## Rb2Au2ZrSe4 [C222]
r²SCAN+rVV10 results
atomic volume: 29 Å3/atom

## Mg2Pd2InGa [Pmc21]
r2SCAN results
atomic volume: 18 Å3/atom

## ZrTiRh [Imma]
r2SCAN results
atomic volume: 17 Å3/atom

## Cs2CaInSb2 [Ibam]
r²SCAN+rVV10 results
atomic volume: 40 Å3/atom

## BaLa2Ag [P4mm]
r2SCAN results
atomic volume: 38 Å3/atom

## hexagonal YbCu5 [P6/mmm]
r2SCAN results
atomic volume: 14 Å3/atom
measured: volume 14.85 Å³/atom (diffraction)

## CeMnO4 [I-4m2]
r²SCAN+U results
atomic volume: 14 Å3/atom

## Er2CoSi2 [C2/m]
r2SCAN results
atomic volume: 18 Å3/atom
measured: volume 18.35 Å³/atom (diffraction)

## Zr4AsTe5 [C2/m]
r²SCAN+rVV10 results
atomic volume: 27 Å3/atom

## Sr3Ir2C [C2/c]
r2SCAN results
atomic volume: 25 Å3/atom

## Rb3Pr2TbS6 [C2/m]
r²SCAN+rVV10 results
atomic volume: 29 Å3/atom

## BaAu12 [I4/mmm]
r2SCAN results
atomic volume: 20 Å3/atom

## Fr2In2As2O [C2/m]
r²SCAN+rVV10 results
atomic volume: 30 Å3/atom

## TaFeCoNi [Pmmm]
r2SCAN results
atomic volume: 12 Å3/atom

## Ca4In2Al [R-3m]
r2SCAN results
atomic volume: 31 Å3/atom

## Ag3Sn4 [C2/m]
r2SCAN results
atomic volume: 23 Å3/atom